hybrid DFT (HSE06) gives SnIn$_{2}$ZnP$_{4}$ (I$\bar{4}$2m) a calculated E$_{g}$ (direct) of 1.469 eV.

HISS predicts that chalcopyrite copper aluminium disulphide has a calculated E$_{g}$ (direct) of 3.629 eV. When CuAlS2 (I-42d) is measured, the band gap is 3.5 eV (chalcopyrite, 298 K).

N12-SX predicts that PtRbO$_{6}$I (P312) has a calculated E$_{g}$ (direct) of 3.960 eV.

hybrid DFT (HSE06) predicts that Hg$_{2}$BeMgTe$_{4}$ (I$\bar{4}$2m) has a calculated E$_{g}$ (direct) of 1.405 eV and a directionally averaged hole effective mass (harmonic mean) of 0.217 m₀.

DFT (PBEsol) gives CdCs$_{2}$Te$_{2}$ (Ibam) (in the unit cell of Fr$_{2}$CdTe$_{2}$) a calculated E$_{g}$ (direct) of 1.927 eV.

r2SCAN+D3(BJ) gives tricarbon disulfide (Cmce) (under 1 GPa pressure) a calculated E$_{g}$ (direct) of 1.827 eV.

TASK gives ZnCsP (P6$_{3}$/mmc) a calculated E$_{g}$ (direct) of 2.192 eV.

hybrid DFT (HSE06) predicts that Sr$_{4}$SSe$_{3}$ (Cmmm) has a calculated E$_{g}$ (direct) of 3.159 eV.

HSE06+D3 predicts that AgH$_{4}$MoNSe$_{4}$ (I$\bar{4}$) (in the unit cell of AgH$_{4}$MoNS$_{4}$) has a calculated E$_{g}$ (direct) of 1.781 eV.

AM05 predicts that Sr2HfS4 (Pbam) has a calculated E$_{g}$ (direct) of 1.429 eV.

hybrid DFT (HSE06) predicts that CsO$_{3}$Cl (R3m) has a calculated E$_{g}$ (direct) of 7.313 eV.

LAK gives barium hexafluoroplumbate(IV) (R$\bar{3}$) (strained +6.75% in shear between [1$\bar{1}$00] and [0001]) a calculated E$_{g}$ (direct) of 3.968 eV.

DFT (r2SCAN) gives Ca$_{2}$BaO$_{3}$ (Immm) (in the unit cell of BaSr$_{2}$O$_{3}$) a calculated E$_{g}$ (direct) of 2.983 eV.

hybrid DFT (HSE06) predicts that MgZnSe2 (P-4m2) (at 3 GPa) has a calculated E$_{g}$ (direct) of 3.127 eV.

CAM-B3LYP+SOC predicts that potassium hexafluorotantalate(V) (R$\bar{3}$m) has a calculated E$_{g}$ (direct) of 11.76 eV.

GW (G0W0 from HSE06) predicts that Li$_{3}$NaB$_{2}$F$_{10}$ (C2/m) (+1% (001) biaxial strain) has a calculated E$_{g}$ (direct) of 12.59 eV.

hybrid DFT (HSE06) gives Na$_{2}$KPOS$_{3}$ (Cm) a calculated E$_{g}$ (direct) of 4.387 eV.

DFT (r2SCAN) gives HfSnO$_{3}$ (R3m) (-4.5% (0001) biaxial strain) a calculated E$_{g}$ (direct) of 3.143 eV.

sX-LDA predicts that rhombohedral CuScO$_{2}$ (ε_[0001] = -3.6%, uniaxial) has a calculated E$_{g}$ (direct) of 4.076 eV. In experiments on unstrained CuScO2 (3-layer polytype, R-3m), the optical gap is 3.88 eV (powder, UV-vis absorption spectra).

hybrid DFT (HSE06) gives InSb$_{2}$O$_{4}$Br (P4/mmm) a calculated E$_{g}$ (direct) of 2.586 eV, a directionally averaged hole effective mass (harmonic mean) of 0.720 m₀, a Hill-averaged shear modulus G$_{H}$ of 40.76 GPa, a Hill Young's modulus E$_{H}$ of 105.1 GPa, an elastic stiffness coefficient c$_{11}$ of 184.9 GPa and an elastic stiffness coefficient c$_{12}$ of 121.2 GPa.

hybrid DFT (HSE06) gives KCsSe (P4/nmm) (in the unit cell of CsKS) a calculated E$_{g}$ (direct) of 3.255 eV.

DFT (LDA) gives ZrCa$_{6}$Se$_{8}$ (Fm$\bar{3}$m) (under 1 GPa pressure) a calculated E$_{g}$ (direct) of 1.363 eV.

r2SCANh gives BaB2ZrO6 (R-3) a calculated E$_{g}$ (direct) of 5.833 eV.

hybrid DFT (HSE06) gives Ga$_{2}$AgCuBr$_{8}$ (C2) (under 1.5 GPa pressure) a calculated E$_{g}$ (direct) of 3.464 eV.